Simulation summary

Formula & Symmetry & System & Method & Remark & Result & expt. \\
\hline
(010) W₂Mo surface & Cmmm, #65 & film 19.1 angstroms in thickness & r2SCAN & doubtful: it includes the strain energy of another functional's geometry & surface energy 3.97 J/m2 & - \\
(001) Ta₂CrSi₆ surface & C222, #21 & film 19.4 angstroms in thickness & PBEsol & doubtful & density of states within about 0.2 eV of the Fermi level 0.519 states/eV per atom & - \\
Cd2SeS & P-4m2 & - & PBE+D3 & - & elastic Debye temperature 191.6 K & - \\
tetragonal zircon BiVO4 & I41/amd & (110) surface, 10.3 Å film & r2SCAN & - & calculated band gap 2.77 eV & - \\
ferroelectric LiNbO₃ & R3c, #161 & neutral V_Nb defect, 40-site supercell & PBE & - & calculated widest gap near the Fermi level 2.019 eV; calculated gap between filled and empty levels 0.000 eV & undoped LiNbO3 (R3c): optical gap 3.8 eV (single crystal, onset of fundamental absorption, approximate) \\
gupeiite (Fe₃Si) & - & (110) surface, film 7.9 angstroms in thickness & PBE & - & mean distance to the nearest neighbour 2.412 Å; distance between the film's outermost nuclei 6.043 Å; shortest distance between two atoms 2.402 Å & - \\
Y3Si2F & P-4m2 & neutral Y vacancy (16-fold site), 24-atom cell & PBEsol & - & largest shift of a host atom 0.720 Å & - \\
YCo₂B₂ & I4/mmm, #139 & - & r2SCAN & - & density of states within about 0.2 eV of the Fermi level 0.318 states/eV per atom & - \\
BaFe₂S₃ & Cmcm, #63 & - & PBE & - & formation energy -0.98 eV/atom & - \\
1T-PtSSe & - & atomically thin sheet, 1-layer slab & r2SCAN & doubtful: it includes the strain energy of another functional's geometry & formation energy -0.43 eV/atom & - \\
(100) FeB-type TiSi surface & - & film 16.3 angstroms in thickness & LDA & doubtful: it includes the strain energy of another functional's geometry & surface energy 2.63 J/m2 & - \\
AlGaS₃ & R3c, #161 & - & LDA & - & calculated band gap 1.24 eV & - \\
ordered Ge₀.₆₂₅Si₀.₃₇₅ & P3m1, #156 & neutral V_Ge defect (site 5 of 5), 32-site supercell & LDA & doubtful: the smearing may have much effect on the result & net spin moment of the cell 0.003 μB; largest spin moment on one atom 0.001 μB & - \\
In₂Ga₂AlAs₅ & Cm, #8 & neutral Al_Ga defect (site 2 of 2), pure-element reservoirs, 30-atom supercell & MACE-MPA-0+D3(BJ) (machine-learned potential) & - & formation energy -0.21 eV & - \\
C54 TiSi2 & Fddd & - & PBE & doubtful: it includes the strain energy of another functional's geometry & formation energy -0.55 eV/atom & formation enthalpy -170 kJ/mol (give or take 0.029, by high-temperature calorimetry) \\
MgGe₅O₆ & - & atomically thin sheet & r2SCAN & doubtful & ionization energy 5.69 eV & - \\